Within rev-vdW-DF2, Sc2Si4O11 [P-1] (+1.6% uniaxial strain along [100], other dimensions held) is found to have a CBM effective mass of 1.06 mₑ.
LiHg2InSe2S2 [P-4] (+2% biaxial strain in the (001) plane, other dimensions held) was studied in rSCAN, where its hole effective mass (harmonic mean over directions) equals 0.336 mₑ.
AgGa₂PSe₂ [I4̄m2, #119] (+0.5% (001) biaxial strain) was studied in MN15-L, where its calculated minimum direct energy gap equals 1.087 eV.
AlCo₅Cu [I4mm, #107] was studied in PBEsol, where its average volume per atom equals 10.9 Å^3/atom.
AgAu₂CuIn₄Te₈ [Amm2, #38] ((001)-plane biaxial strain: +3%, cell clamped out of plane) was studied in r²SCAN, where its E(ε) − E(0) equals 16.76 meV/atom and its half-trace of the in-plane stress tensor (compression negative) equals 2.610 GPa.
Within HSE06, Al2Zr2Se3S3 [Pm] (on the lattice of Sc2Zr2Se3S3) is found to have a calculated band gap E_g of 0.00 eV.
Within SevenNet-0 (machine-learned potential), Mg2Mn2S3Se [C2/m] is found to have a G_VRH of 28.25 GPa, a VRH-averaged elastic modulus E of 74.20 GPa, a ν_VRH of 0.313, a polycrystalline longitudinal sound velocity of 5.222 km s⁻¹, an isotropic aggregate V_S of 2.723 km s⁻¹ and an elastic-constant Debye temperature T_D of 345.0 K.
Cs2Mg2Zn6As3P3 [Fmm2] (Fmm2 order with 57% unlike pairs) was studied in HSE06, where its calculated band gap E_g equals 1.07 eV.
Within HSE06, Fe₃NiZr₂ [R3̄m, #166] (remark: not the ground state) is found to have a density of electronic states g(E) within roughly 0.2 eV on either side of the Fermi level of 0.565 states/eV per atom, a near-E_F spin polarization of 12.98 % and a maximum spin magnetic moment on a single atom of 3.350 μB.
Within LDA, F₆PbSr [R3̄, #148] is found to have a calculated minimum direct energy gap of 2.312 eV.
La₂MgO₆Pb [R3̄, #148] was studied in HSE06, where its heat of formation equals -2.62 eV/atom.
Al₇Ti₃ [C2/m, #12] (-1.2% (001) biaxial strain) was studied in OFR2, where its calculated band gap E_g equals 0.00 eV.
Within PBEsol, Ag₃PS₄ [P4̄3m, #215] is found to have an average volume per atom of 20.9 Å^3/atom. Experiment gives Ag3PS4 (Pmn21) a volume of 21.32 Å³/atom (diffraction).
IrSnSe4 [P2/m] was studied in LDA (remark: doubtful: it includes the strain energy of another functional's geometry), where its heat of formation equals -0.32 eV/atom.
Br₂CaPbSe₂Tl₂ [R3m, #160] (sheared by +3.6% between the [0001] and [112̄0] axes) was studied in TPSS, where its calculated band gap E_g equals 1.19 eV.
Within r²SCAN, Sc2S3 [Fddd] (+1.6% uniaxial strain along [001], other dimensions held) (remark: doubtful) is found to have a CBM effective mass of 0.50 mₑ.